First-principles data

When the (11-20) surface of TaW2MoN4 in P3m1 (7.2 Å film) is calculated with DFT-PBE, the computed band gap is 0.00 eV.
When bcc In(111) (7.7 Å thick film) is calculated with DFT (LDA), the computed band gap is 0.00 eV. Experiment gives bulk In (I4/mmm) a band gap of 0 eV (a metal, no gap).
We ran HSE06@PBE on PbSnO2 in R3m and found that its computed band gap is 1.73 eV.
We ran DFT-PBEsol on Hg2Y2Cs2Se3S3 in Cm, monoclinic and found that its computed band gap is 1.56 eV.
When cubic BN is calculated with GW (G0W0 from PBE), the computed band gap is 5.96 eV. When it is measured, the band gap is 6.5 eV (cubic).
We ran PBE0@PBE on GeSi5 in Imm2 and found that its computed band gap is 1.69 eV.
When the (100) surface plane of CdZn4Se5 (cadmium zinc selenide) in I-4m2, tetragonal (4.0 Å thick film) is calculated with DFT-PBEsol, the computed band gap is 2.12 eV. Measurements on Cd0.2Zn0.8Se (alloy, zincblende, F-43m) find a band gap of 2.37 eV (film, 300 K, spectroscopic ellipsometry).
When corundum-type In2O3(0001) in R-3c, rhombohedral (7.3 Å thick film) is calculated with DFT-r2SCAN, the computed band gap is 2.09 eV. As measured, bulk In2O3 (corundum (α), R-3c) has an optical gap of 3.7 eV.
When the (11-20) surface of CuPt-ordered AlGaAs2 in R3m (4.0 Å film) is calculated with HSE06@PBE, the computed band gap is 2.38 eV.
We ran DFT (LDA) on the (110) surface of MgCdTe2 in I-42d (4.6 Å film) and found that its computed band gap is 2.48 eV.
When the (110) surface of LaZn2 in Imma (3.9 Å film) is calculated with DFT-PBEsol, the computed band gap is 0.00 eV.
When an isolated sheet of BiSbSe2Te in R3m, rhombohedral (number of layers: 2) is calculated with r2SCAN+rVV10, the computed band gap is 0.91 eV. In experiments on bulk BiSbSe2Te (tetradymite solid solution, R-3m), the band gap is 0.3 eV (77 K, scanning tunneling spectroscopy).
We ran HSE03 on the (11-20) surface of Zn2STe in P3m1 (8.1 Å film) and found that its computed band gap is 2.76 eV. Experiment gives bulk ZnS0.5Te0.5 (alloy) a band gap of 2.36 eV.
When AlAs (aluminum arsenide) is calculated with HSE06+D3(BJ), the computed band gap is 2.17 eV. Measurements on it find a band gap of 2.16 eV.
When an isolated sheet of W2ReMoO8 (tungsten rhenium molybdenum oxide) is calculated with DFT-PBEsol, the computed band gap is 0.00 eV.
When CaMgF4 in I41md is calculated with LAK, the computed band gap is 7.22 eV.
We ran PBE+D3(BJ) on Sr3CaSi8 in C222 and found that its computed band gap is 0.00 eV.
We ran DFT (LDA) on Zn2SiO4 in Pbam and found that its computed band gap is 2.60 eV. In experiments on Zn2SiO4 (willemite, R-3), the band gap is 5.4 eV.
We ran r2SCAN+rVV10 on an isolated sheet of Ti2CTe2 in I4/mmm, tetragonal (1-layer) and found that its computed band gap is 0.00 eV.
We ran DFT-PBE on TiWO4 (titanium tungsten oxide) in P-42_1m, tetragonal and found that its computed band gap is 0.00 eV.
We ran DFT-PBE on TiGeSi2N4O2 in P1 and found that its computed band gap is 2.59 eV.
We ran DFT-HSE06 on GaScGeSiO7 in P1, triclinic and found that its computed band gap is 5.84 eV.
We ran LAK on Sr4Sb4Bi3P in I4mm, tetragonal and found that its computed band gap is 0.00 eV.
We ran DFT (LDA) on the (010) surface plane of Zr2NiZnAl2 intermetallic in C2/m, monoclinic (7.6 Å thick film) and found that its computed band gap is 0.00 eV.
We ran PW91 on ScIn2Ga3N6 in Cm and found that its computed band gap is 1.05 eV.
We ran DFT-HSE06 on MgCd4S4Te in I-4m2 and found that its computed band gap is 1.48 eV.
When Sn4S5Te3 in Cm is calculated with DFT-PBEsol, the computed band gap is 0.00 eV.
When AlGaPAs(11-20) in P3m1, trigonal (5.9 Å thick film) is calculated with DFT-r2SCAN, the computed band gap is 1.32 eV.
We ran PBE0@PBE on an isolated sheet of monoclinic InSe (number of layers: 2) and found that its computed band gap is 2.77 eV. Measurements on InSe (rhombohedral gamma, R3m) find a band gap of 1.34 eV (few layers, 12 nm, photoluminescence).
We ran DFT-PBE on Zn3SSe2 in P3m1 and found that its computed band gap is 1.26 eV.
We ran DFT-r2SCAN on η2-CuAl(010) in C2/m, monoclinic (4.0 Å thick film) and found that its computed band gap is 0.00 eV. When bulk CuAl (C2/m) is measured, the band gap is 0 eV (metallic, no gap).
When the (100) surface plane of TiO2(B) in C2/m, monoclinic (11.8 Å thick film) is calculated with DFT-HSE06, the computed band gap is 4.38 eV. Measurements on TiO2 (TiO2 (B), C2/m) find a band gap of 3.0 eV (n-type).